Simulation summary

beta-ZrNBr, two-dimensional crystal, 1 layer thick; DFT-LDA; hole effective mass (harmonic mean over directions): 1.550 m₀
monoclinic ordered Ga0.25Al0.75N in No. 8; GGA-PBE; hole effective mass (harmonic mean over directions): 0.740 m₀
orthorhombic Cu3NbSe2S2 in No. 35; GGA-PBEsol; hole effective mass (harmonic mean over directions): 0.610 m₀; mixing enthalpy with respect to P-43m Cu3NbS4 and P-43m Cu3NbSe4: -3.586 meV per atom
monoclinic CuGaSSe in No. 9; GGA-PBE; hole effective mass (harmonic mean over directions): 0.208 m₀; GH: 31.97 GPa; aggregate Young's modulus Y (VRH): 82.72 GPa; Poisson's ratio from the Hill-averaged bulk and shear moduli: 0.294; polycrystalline longitudinal sound velocity: 4.745 km s⁻¹
CsRbO6Cl2 in R3m; PBE+D3 (remark: doubtful: it relaxed to a cell whose proportions differ from the given one's by over 8%); hole effective mass (harmonic mean over directions): 3.402 m₀; GH: 10.96 GPa; aggregate Young's modulus Y (VRH): 28.24 GPa; second-order elastic constant C11: 42.55 GPa; second-order elastic constant C12: 15.67 GPa; second-order elastic constant C13: 15.53 GPa
trigonal ordered GaTe0.5Se0.5 in No. 156; revPBE+D3(BJ); hole effective mass (harmonic mean over directions): 0.150 m₀
rhombohedral K4ZnAsP in No. 160; PBEsol+D3(BJ) (remark: doubtful); hole effective mass (harmonic mean over directions): 2.357 m₀
trigonal ScInGa2O6 in No. 164; GGA-PBE; hole effective mass (harmonic mean over directions): 2.304 m₀
monoclinic La2YAlO6 in No. 4; r²SCAN; hole effective mass (harmonic mean over directions): 1.854 m₀; mixing enthalpy with respect to Cmc21 La3AlO6 and Cmc21 Y3AlO6: 4.493 meV per atom
zinc-blende CdTe in No. 216; GGA-PBEsol; hole effective mass (harmonic mean over directions): 0.140 m₀; vs experiment: hole mass = 0.63 m_e (zincblende, 300 K)
In3GaSe4, sheet; AM05; hole effective mass (harmonic mean over directions): 3.869 m₀
perovskite KMgF3; GGA-PBEsol (remark: doubtful); hole effective mass (harmonic mean over directions): 2.338 m₀
r-BN, two-dimensional crystal, 1 layer thick; DFT-LDA; hole effective mass (harmonic mean over directions): 0.618 m₀
SnGeBi2Sb2S8 in R3m; rVV10; hole effective mass (harmonic mean over directions): 0.736 m₀; highest Γ-point phonon frequency of the simulation cell: 257.0 cm^-1
orthorhombic TiGe2O6 in No. 21; GGA-PBE (remark: doubtful); hole effective mass (harmonic mean over directions): 3.531 m₀
orthorhombic Li3PSe2S2 in No. 42; GGA-PBE; hole effective mass (harmonic mean over directions): 1.234 m₀
H2NiO2 in P-3m1; rev-vdW-DF2; hole effective mass (harmonic mean over directions): 1.323 m₀; maximum local spin moment: 1.587 μB; vs experiment: ordered moment = 2 μB (beta, brucite type, powder, for Ni, neutron diffraction)
rhombohedral Tl2O in No. 166, two-dimensional crystal, 4 ML; PBEsol+D3(BJ) (remark: doubtful); hole effective mass (harmonic mean over directions): 2.677 m₀
orthorhombic ordered Sn0.5Ge0.25Si0.25O2 in No. 47; GGA-PBE; hole effective mass (harmonic mean over directions): 1.538 m₀; highest Γ-point phonon frequency of the simulation cell: 791.0 cm^-1
beta-ZrNCl, two-dimensional crystal, 2 ML; r²SCAN; hole effective mass (harmonic mean over directions): 1.396 m₀
monoclinic AgInBr4 in No. 14; GGA-PBEsol; hole effective mass (harmonic mean over directions): 0.960 m₀
trigonal Pt4O4SeS3 in No. 156; rVV10; hole effective mass (harmonic mean over directions): 0.594 m₀; GH: 45.89 GPa; aggregate Young's modulus Y (VRH): 115.7 GPa; second-order elastic constant C11: 235.6 GPa; second-order elastic constant C12: 74.72 GPa; second-order elastic constant C13: 43.02 GPa
TiSnSi8C10 in Pm; DFT-LDA (remark: doubtful); hole effective mass (harmonic mean over directions): 0.641 m₀
trigonal Zn3SeTe2 in No. 156; GGA-PBE; hole effective mass (harmonic mean over directions): 0.184 m₀
MgSn2GeO4 in Pm; rVV10; hole effective mass (harmonic mean over directions): 1.161 m₀
InGaAlP3 in Imm2; GGA-PBEsol; hole effective mass (harmonic mean over directions): 0.218 m₀
tetragonal ordered AlAs0.8Sb0.2 in No. 119; r²SCAN (remark: doubtful); hole effective mass (harmonic mean over directions): 0.276 m₀
monoclinic In4Al2Se3S3 in No. 8; PBE+D3; hole effective mass (harmonic mean over directions): 0.987 m₀
monoclinic Mg3Sn2PbS3Se3 in No. 8; r²SCAN; hole effective mass (harmonic mean over directions): 0.306 m₀
monoclinic MoSSe in No. 12; PBE+D3(BJ); hole effective mass (harmonic mean over directions): 0.833 m₀
Sn2GeSeTe2 in P3m1; GGA-PBE; hole effective mass (harmonic mean over directions): 0.147 m₀; GH: 19.91 GPa; aggregate Young's modulus Y (VRH): 49.51 GPa; second-order elastic constant C11: 74.71 GPa; second-order elastic constant C12: 18.94 GPa
Ge2SeS3 in P1; GGA-PBEsol (remark: doubtful); hole effective mass (harmonic mean over directions): 2.046 m₀